Simulation summary

Within PBEsol, the (110) surface of ZrGeTe4 [Cmc21] (11.5 Å film) is found to have a VBM depth below vacuum of 4.76 eV.

Within r²SCAN, neutral interstitial zirconium in Zr₂Fe [I4/mcm, No. 140] (supercell size: 24 atoms) is found to have a displacement d_max of the most displaced host atom of 0.390 Å.

Within PBEsol+D3(BJ), a (100)-oriented β-InGaO₃ surface (slab thickness = 6.5 Å) is found to have a VBM depth below vacuum of 6.74 eV.

FeCo₂Zn [P4/mmm, No. 123] was studied in PBE, where its formation energy per atom equals -0.04 eV/atom.

A neutral Cu interstitial in TiSi3C4 [R3m] (32-atom cell) was studied in PBEsol, where its displacement d_max of the most displaced host atom equals 0.141 Å.

Mg₄PBr₅ [P6̄2m, No. 189] was studied in r²SCAN, where its mean atomic volume equals 28.2 Å³/atom.

An ultrathin sheet of 2H-SnS₂ [P3̄m1, No. 164] (5-layer-thick film) was studied in PBEsol+D3(BJ), where its electron band mass equals 0.37 m_0.

a (001)-oriented TaGe₂ surface [Fddd, No. 70] (slab thickness = 6.7 Å) was studied in PBEsol, where its DOS near E_F (about ±0.2 eV) equals 0.949 states/eV per atom.

Within optB86b-vdW, cubic SiP₂ is found to have a DOS near E_F (about ±0.4 eV) of 0.130 states/eV per atom.

Within PBE, a neutral nitrogen monovacancy (next to 1 Al, 1 Ga and 2 In) in InGaAlN₃ [Cm, No. 8] (vs. pure elements, 36 atoms/cell) is found to have a formation energy E_f of 2.32 eV.

Within PBEsol, a (100)-oriented In₃Ga₂As₄Sb surface [Imm2, No. 44] (slab thickness = 4.2 Å) is found to have a computed min. direct gap of 0.943 eV.

HfZrTiN₃ [Imm2, No. 44] was studied in r²SCAN, where its unit-cell edge length a equals 3.160 Å, its lattice constant b equals 4.466 Å and its c-axis length equals 9.473 Å.

Within r²SCAN, zinc at a substitutional site in bcc Fe [Im3̄m, No. 229] (3.12% Zn substitution) is found to have a DOS near E_F (about ±0.4 eV) of 0.733 states/eV per atom, an electron spin polarization in an energy window around E_F of -61.89 %, a net spin magnetic moment per cell of 81.12 μ_B and a maximum local spin moment of 2.709 μ_B.

a (001)-oriented HfSnO₄ surface [P2₁/m, No. 11] (slab thickness = 13.6 Å) was studied in r²SCAN, where its VBM depth below vacuum equals 6.93 eV.

An ultrathin sheet of CdCl₂ [R3̄m, No. 166] (3-layer-thick film) was studied in PBEsol+D3(BJ), where its computed energy band gap equals 3.80 eV. Measurements on bulk CdCl2 (R-3m) find a band gap of 6.4 eV (single crystal, near-normal-incidence reflectance).

ordered AlAs₀.₅P₀.₅ [P4̄m2, No. 115] was studied in PBE, where its highest Gamma-point phonon wavenumber of the calculated cell equals 402.8 cm^-1 and its mixing energy relative to AlAs and AlP in the F4̄3m structure equals 8.086 meV per atom.